DFT results

According to SevenNet-0 (machine-learned potential), V2Pd3Au3 (Fmmm, orthorhombic) has a shear modulus (Hill average) of 41.94 GPa, a Young's modulus (Hill average) of 115.3 GPa, a highest zone-centre vibration of the computed cell of 195.7 cm⁻¹, a Poisson's ratio (Hill average) of 0.375, a longitudinal speed of sound in a polycrystal of 3.998 km/s and a transverse speed of sound in a polycrystal of 1.790 km/s.

According to r²SCAN, WRu3Si2 (P4/mmm, tetragonal) has a volume of 13.1 Å³ per atom.

According to HISS, Hf substituting for Zr (Hf_Zr) in Zr2Co (I4/mcm, tetragonal) (substituted fraction x = 1/16) has a density of states within about 0.4 eV of the Fermi level of 0.675 states/eV per atom.

At the r²SCAN+SOC level, CaYAuGe (F-43m, cubic) shows a density of states within about 0.4 eV of the Fermi level of 0.296 states/eV per atom.

According to HSE, Lu substituting for Au in A15 V3Au (Pm-3n) (1 in 8) has a substitution energy of 2.44 eV.

Measurements on URh2Si2 (I4/mmm) find an ordered moment of 1.96 μB (powder, for U, 4.2 K, neutron diffraction). According to HSEsol, URh2Si2 (Fmmm) has a density of states within about 0.4 eV of the Fermi level of 0.330 states/eV per atom and a largest spin moment on one atom of 2.045 μB.

At the HSE level, ordered Ti0.5Zr0.5Se1.75Te0.25 (Pm, monoclinic) shows a theoretical band gap of 0.00 eV.

According to GGA-PBEsol, Ag substituting for Ni (site 3 of 5) in HfNi12Al3 (P4/mmm) (8.33% Ag) has a density of states within about 0.4 eV of the Fermi level of 0.812 states/eV per atom, a spin polarisation near the Fermi level of -10.93 %, a net spin moment of the cell of 0.857 μB and a largest spin moment on one atom of 0.175 μB.

At the GGA-PBEsol level, a (100)-oriented TaRu2Ge surface (I4/mmm, tetragonal) (film thickness 6.2 Å) shows a work function of 4.55 eV.

At the r²SCAN level, a neutral Nb antisite on the Mo site (Nb_Mo) (site 2 of 2) in a sheet of NbMo2Se6 (simulation box of 27 atoms) shows a work function of 5.61 eV.

According to MACE-MPA-0 (machine-learned potential), MgY6Ru5 (Immm, orthorhombic) (remark: without LO-TO splitting) has a highest zone-center phonon of 245 cm⁻¹.

At the r²SCAN level, Sc3CuAg2Se6 (P-31m, trigonal) shows a volume of 21.0 Å³ per atom.

According to r²SCAN, AgZn2GaS4 (I-42m) has a theoretical smallest direct gap of 2.034 eV.

At the TM level, Zr substituting for Ta (Zr_Ta) in ordered Ta0.5Nb0.5MoC (P3m1, trigonal) (substituted fraction x = 1/4) (remark: doubtful: it includes the strain energy of another functional's geometry) shows a substitution energy of -0.03 eV.

In the lab, bulk TeO2 (amorphous) shows an optical gap of 3.44 eV. According to HSEsol+SOC, the (010) surface of TeO2 (Fdd2) (7.9 Å film) has a theoretical band gap of 4.58 eV.

At the LDA level, a (11-20)-oriented Ru2RhCoAl4 surface (R3m, rhombohedral) (film thickness 10.4 Å) (remark: doubtful: it includes the strain energy of another functional's geometry) shows a surface energy of 2.62 J/m².

As measured, Co3B (Pnma) has a volume of 9.54 Å³/atom (diffraction). At the r²SCAN level, Co3B (Pnma, orthorhombic) shows a volume of 9.2 Å³ per atom.

According to r²SCAN, Pd8Cu (I4/mmm, tetragonal) has a lattice constant a of 8.232 Å, a lattice constant c of 3.873 Å, a density of 11.58 g/cm³, a mean distance to the nearest neighbour of 2.702 Å and a shortest distance between two atoms of 2.686 Å.

At the r²SCAN level, a (100)-oriented LaAg3Al surface (I4mm, tetragonal) (film thickness 4.3 Å) (remark: doubtful) shows a density of states within about 0.2 eV of the Fermi level of 0.776 states/eV per atom.

According to r²SCAN, SrY2Ag2Al7 (R-3m, rhombohedral) has a density of states within about 0.4 eV of the Fermi level of 0.369 states/eV per atom.

According to LDA, LiTaCoAl (F-43m, cubic) has a theoretical band gap of 0.88 eV.

According to r²SCAN, Sn6Te3Se2 (C2/m, monoclinic) has a density of 6.254 g/cm³, a mean distance to the nearest neighbour of 2.946 Å, a lattice constant a of 7.033 Å, a lattice constant b of 13.85 Å, a lattice constant c of 7.459 Å and a β of the conventional cell of 113.7 °.

According to HSE, a neutral Mo-on-Cr antisite in Mo4Cr (I4/m) (25-atom cell, Mo-rich) (remark: doubtful: it includes the strain energy of another functional's geometry) has a formation energy of 0.07 eV.

According to r²SCAN, Ti2B3 (Cmcm) has a density of states within about 0.4 eV of the Fermi level of 0.313 states/eV per atom.

At the r²SCAN+D3(BJ) level, a neutral Cu-on-Se antisite in Cs4KCuO2Se (P4/mmm) (36-atom cell) (remark: doubtful) shows a theoretical widest gap near the Fermi level of 0.799 eV.

At the GGA-PBEsol level, a (0001)-oriented Cu3Si surface (P63/mmc, hexagonal) (film thickness 4.1 Å) (remark: doubtful) shows a density of states within about 0.2 eV of the Fermi level of 0.425 states/eV per atom.

According to GGA-PBEsol, Cr substituting for W (Cr_W) (site 1 of 2) in MgW4Ir5 (P4/mmm, tetragonal) (substituted fraction x = 1/16) has a substitution energy of 0.31 eV.

According to HSE, a (11-20)-oriented Ti4AlSnC2 surface (P-6m2, hexagonal) (film thickness 4.6 Å) has a density of states within about 0.2 eV of the Fermi level of 0.526 states/eV per atom.

At the SOGGA level, Cd substituting for Mg (Cd_Mg) in MgYIn (P31m, trigonal) (substituted fraction x = 1/9) (remark: doubtful: it includes the strain energy of another functional's geometry) shows a substitution energy of -0.16 eV.

According to optB88-vdW, BaMgAu2Zn2 (P-3m1, trigonal) has a density of states within about 0.2 eV of the Fermi level of 0.504 states/eV per atom.

At the GGA-PBEsol level, Y3PtIn5 (P-62m) shows an elastic constant C33 of 128.4 GPa, an elastic constant C44 of 65.94 GPa, a Poisson's ratio (Hill average) of 0.244, a longitudinal speed of sound in a polycrystal of 4.244 km/s, a transverse speed of sound in a polycrystal of 2.468 km/s and an elastic Debye temperature of 285.4 K.

According to HSE, ordered BaSr0.25Ca0.75Bi (I-42m, tetragonal) has a volume of 40.7 Å³ per atom.